DFT results

Al3 Ru1 Si2 Y3 in P6̄2m | SG4 (remark: without LO-TO splitting) | highest optical phonon frequency at Γ: 352 cm-1
Fe1 Zn1 Zr2 in P4/mmm | PBEsol (remark: without LO-TO splitting) | highest optical phonon frequency at Γ: 225 cm-1
MnNiIrSn in Pmmm | MACE-MPA-0 (machine-learned potential) (remark: without LO-TO splitting) | highest optical phonon frequency at Γ: 231 cm-1
ordered AlP₀.₈As₀.₂ in I4̄m2 | PBEsol (remark: without LO-TO splitting) | highest optical phonon frequency at Γ: 467 cm-1
Al3 As1 Ga1 Sb3 in R3m, uniaxially strained by -3% along [11̄00] | r2SCAN (remark: without LO-TO splitting) | highest optical phonon frequency at Γ: 361 cm-1
o-HfO₂ in Pca2₁, uniaxially strained by -3% along [001] | r2SCAN (remark: without LO-TO splitting) | highest optical phonon frequency at Γ: 755 cm-1 [expt.: unstrained HfO2 (P21/c): highest zone-centre phonon = 773 cm⁻¹ (Raman scattering)]
δ-AuSn | HSE06 (remark: without LO-TO splitting) | highest optical phonon frequency at Γ: 153 cm-1
Hg1 Li2 O4 Pb1 in I4̄2m | SevenNet-0 (machine-learned potential) (remark: doubtful: it relaxed to a cell whose proportions differ from the given one's by over 8%; without LO-TO splitting) | highest optical phonon frequency at Γ: 482 cm-1
Po1 Se4 Te1 in P2/m | LDA (remark: without LO-TO splitting) | highest optical phonon frequency at Γ: 210 cm-1
Li1 O4 P1 Zn1 in I4̄ | MACE-MPA-0 (machine-learned potential) (remark: without LO-TO splitting) | highest optical phonon frequency at Γ: 950 cm-1
In2SeI4 in I4/mmm | PET-OMat-S (machine-learned potential) (remark: without LO-TO splitting) | highest optical phonon frequency at Γ: 137 cm-1
Li1 Lu1 Zn1 in P6̄2m | PBEsol (remark: without LO-TO splitting) | highest optical phonon frequency at Γ: 420 cm-1
Ba1 Ga2 Mg4 Sn1 in P4/mmm | r2SCAN (remark: without LO-TO splitting) | highest optical phonon frequency at Γ: 247 cm-1
As1 Be1 Na1 in P6̄m2 | PBEsol (remark: without LO-TO splitting) | highest optical phonon frequency at Γ: 590 cm-1
Ca2 O4 Si1 in P2₁/m | LDA (remark: doubtful; without LO-TO splitting) | highest optical phonon frequency at Γ: 978 cm-1
I3 K1 Sr1 in Cmcm | r2SCAN (remark: without LO-TO splitting) | highest optical phonon frequency at Γ: 134 cm-1
As1 In6 N2 P3 in P3m1 | HSE06 (remark: without LO-TO splitting) | highest optical phonon frequency at Γ: 538 cm-1
MoPdNi4 in F-43m | EAM (force field) (remark: without LO-TO splitting) | highest optical phonon frequency at Γ: 415 cm-1
Br1 H4 I1 Li2 O2 in Pmm2, uniaxially strained by -0.5% along [001] | r2SCAN (remark: without LO-TO splitting) | highest optical phonon frequency at Γ: 3587 cm-1
CoAsS in Pmn21, +1.2% shear strain between [010] and [001] | r2SCAN (remark: without LO-TO splitting) | highest optical phonon frequency at Γ: 391 cm-1
Au1 Ga3 Sc4 in P4/mmm | PET-MAD-S 1.6 (machine-learned potential) (remark: without LO-TO splitting) | highest optical phonon frequency at Γ: 245 cm-1
Al1 Fe6 Ga1 Si4 in I4/mmm, uniaxially strained by -1.5% along [001] | PET-MAD-S 1.6 (machine-learned potential) (remark: without LO-TO splitting) | highest optical phonon frequency at Γ: 455 cm-1
zinc-blende InSb in F4̄3m, uniaxially strained by +1.2% along [110] | GAM (remark: without LO-TO splitting) | highest optical phonon frequency at Γ: 154 cm-1 [expt.: unstrained InSb (zinc blende, F-43m): highest zone-centre phonon = 180 cm⁻¹ (Raman spectroscopy)]
Li1 Zr3 in Pmmn | PBEsol (remark: without LO-TO splitting) | highest optical phonon frequency at Γ: 375 cm-1